Calculated properties

Experiment gives FeN (P63/mmc) a volume of 7.29 Å³/atom (diffraction).
Q: What does r²SCAN give for NiAs-type FeN [No. 194]?
A: The volume is 8.7 Å³/atom.

Task: estimate the GGA-PBEsol result for PtGaGe [No. 216].
Answer: net magnetic moment 0.00 μB/atom